Calculated properties

At the DFT-PBEsol level, Mo₂Al (space group P3̄m1, no. 164) shows a density of electronic states g(E) within roughly 0.2 eV on either side of the Fermi level of 0.501 states/eV per atom, an average Fermi velocity of 5.839 10⁵ m/s, a GH of 89.49 GPa, a Young's modulus (Voigt–Reuss–Hill average) of 236.2 GPa, an elastic modulus C11 of 372.2 GPa and an elastic modulus C12 of 178.8 GPa.
According to optB86b-vdW, Mn₃Pt (space group Pm3̄m, no. 221) has a density of electronic states g(E) within roughly 0.2 eV on either side of the Fermi level of 1.255 states/eV per atom, an average Fermi velocity of 3.487 10⁵ m/s, a near-EF spin polarization of 15.55 % and a max. atomic spin moment ms of 0.551 μB. In experiments on Mn3Pt (Pm-3m), the ordered moment is 3 μB (for Mn, give or take 0.3, at 77 K, by neutron diffraction, on a powder).
According to optB88-vdW, HfNbGaC (space group P-3m1) has a density of electronic states g(E) within roughly 0.2 eV on either side of the Fermi level of 0.298 states/eV per atom.
According to DFT-PBEsol, TiCd₂Sn (space group P4/mmm, no. 123) has a density of electronic states g(E) within roughly 0.2 eV on either side of the Fermi level of 0.491 states/eV per atom, an average Fermi velocity of 4.566 10⁵ m/s, a GH of 40.95 GPa, a Young's modulus (Voigt–Reuss–Hill average) of 106.7 GPa, an elastic modulus C11 of 145.7 GPa and an elastic modulus C12 of 70.08 GPa.
According to DFT-HSE06, YAl2S3 (space group P-3m1) has a density of electronic states g(E) within roughly 0.2 eV on either side of the Fermi level of 0.280 states/eV per atom, a GH of 58.47 GPa, a Young's modulus (Voigt–Reuss–Hill average) of 143.0 GPa, an elastic modulus C11 of 164.4 GPa, an elastic modulus C12 of 41.28 GPa and an elastic modulus C13 of 54.54 GPa.
According to r2SCAN+SOC, BaAuGa₃ (space group I4mm, no. 107) has a density of electronic states g(E) within roughly 0.2 eV on either side of the Fermi level of 0.393 states/eV per atom.
According to r2SCAN+D3(BJ), 1T-TaTe2 (space group P-3m1) has a density of electronic states g(E) within roughly 0.2 eV on either side of the Fermi level of 0.577 states/eV per atom and an average Fermi velocity of 5.175 10⁵ m/s.
According to WC, ordered Hf₁.₅Zr₀.₅Sn (space group P4̄m2, no. 115) has a density of electronic states g(E) within roughly 0.2 eV on either side of the Fermi level of 0.715 states/eV per atom.
At the DFT-PBEsol level, InGa₂NAs₂ (space group Cm, no. 8) shows a density of electronic states g(E) within roughly 0.2 eV on either side of the Fermi level of 0.090 states/eV per atom, a GH of 41.16 GPa, a Young's modulus (Voigt–Reuss–Hill average) of 105.7 GPa, a Voigt-Reuss-Hill Poisson ratio ν_VRH of 0.284, a Vickers hardness (empirical model) of 6.215 GPa and an aggregate compressional wave velocity VP of 4.827 km s⁻¹.
At the DFT-HSE06 level, Sc4IrPd3 (space group P4/mmm) (remark: doubtful) shows a density of electronic states g(E) within roughly 0.2 eV on either side of the Fermi level of 0.443 states/eV per atom.
According to DFT-HSE06, Ti2Ru4IrAl3 (space group P4mm) has a density of electronic states g(E) within roughly 0.2 eV on either side of the Fermi level of 0.282 states/eV per atom.
According to HSE12s, ZrRu₂Zn (space group P4/mmm, no. 123) has a density of electronic states g(E) within roughly 0.2 eV on either side of the Fermi level of 0.544 states/eV per atom, an average Fermi velocity of 5.369 10⁵ m/s, a GH of 88.25 GPa, a Young's modulus (Voigt–Reuss–Hill average) of 230.5 GPa, an elastic modulus C11 of 296.6 GPa and an elastic modulus C12 of 151.9 GPa.
At the DFT (LDA) level, CuCrSe₂ (space group R3m, no. 160) shows a density of electronic states g(E) within roughly 0.2 eV on either side of the Fermi level of 0.206 states/eV per atom, an average Fermi velocity of 1.918 10⁵ m/s, a near-EF spin polarization of 84.61 % and a max. atomic spin moment ms of 2.773 μB.
At the MS1 level, YRhInGa4 (space group P4/mmm) shows a density of electronic states g(E) within roughly 0.2 eV on either side of the Fermi level of 0.268 states/eV per atom.
At the LAK level, Mo₄Cu₃Pt (space group Fmm2, no. 42) (using the Mo₄Ir₃Pt cell parameters) shows a density of electronic states g(E) within roughly 0.2 eV on either side of the Fermi level of 0.626 states/eV per atom.
At the WC level, Ta₄CP₂N (space group P3̄m1, no. 164) (using the V₄CP₂N cell parameters) shows a density of electronic states g(E) within roughly 0.2 eV on either side of the Fermi level of 0.391 states/eV per atom.